We ran HSEsol on TaSi$_2$C$_3$ in No. 156 and found that its theoretical band gap is 0.00 eV.

We ran HSE06 on LiScSn$_2$O$_6$ (lithium scandium tin oxide) in No. 146 (+1.2% uniaxial strain along [0001]) and found that its theoretical band gap is 4.34 eV.

We ran HSE06 on Cs$_3$Ag$_2$Cl$_2$Br$_3$ in No. 139 (-2% uniaxial strain along [110]) and found that its theoretical band gap is 3.61 eV.

When Mg2YCo2 in I4/mmm is calculated with HISS (remark: doubtful: it relaxed to a cell whose proportions differ from the given one's by over 8%), the theoretical band gap is 0.00 eV.

When GeBi$_2$Te$_4$ in No. 166 (-1.5% uniaxial strain along [1-100]) is calculated with rVV10, the theoretical band gap is 0.51 eV. Measurements on unstrained GeBi2Te4 (R-3m) find a band gap of 0.18 eV.

When Ba$_3$Mg$_3$SbAs$_2$H$_3$ in No. 146 is calculated with TM, the theoretical band gap is 1.63 eV.

When 3R-WS2 in R3m is calculated with r2SCAN+rVV10, the theoretical band gap is 1.16 eV. In the lab, it shows an optical gap of 2.07 eV (3R).

We ran HSE06+D3(BJ) on Sb2Te in P4/nmm and found that its theoretical band gap is 0.00 eV.

We ran LAK on the Mg-Pt-Al compound MgPt$_2$Al in No. 123 (on the lattice of MgAu2Al) and found that its theoretical band gap is 0.00 eV.

We ran LDA on alpha-PbO in P4/nmm (+3% uniaxial strain along [001], other dimensions held) and found that its theoretical band gap is 1.27 eV. In the lab, PbO (P4/nmm) shows a band gap of 1.94 eV (an indirect gap, at 300 K, by optical absorption, on a single crystal).

When tetragonal NbSbP2O10 in #99 (-0.8% biaxial strain in the (001) plane) is calculated with HSE06, the theoretical band gap is 3.44 eV.

We ran HSE06 on L10 PdCu and found that its theoretical band gap is 0.00 eV. Experimentally, PdCu (Pm-3m) has a band gap of 0 eV (metallic, no gap).

We ran HSE06 on AlP in P42/mnm and found that its theoretical band gap is 2.51 eV. In experiments on AlP (zincblende, F-43m), the band gap is 2.45 eV (298 K, indirect).

We ran r2SCAN+SOC on HgScAu2Si2 in P-6m2 (+4.5% biaxial strain in the (0001) plane, other dimensions held) and found that its theoretical band gap is 0.00 eV.

We ran r2SCAN50 on half-Heusler NbIrGe in F-43m (+1.5% uniaxial strain along [111]) and found that its theoretical band gap is 3.59 eV.

We ran r2SCANh on rock-salt NaBr in Fm-3m (+1.12% shear strain between [110] and [001]) and found that its theoretical band gap is 5.66 eV. Experimentally, unstrained NaBr (Fm-3m) has a band gap of 7.1 eV.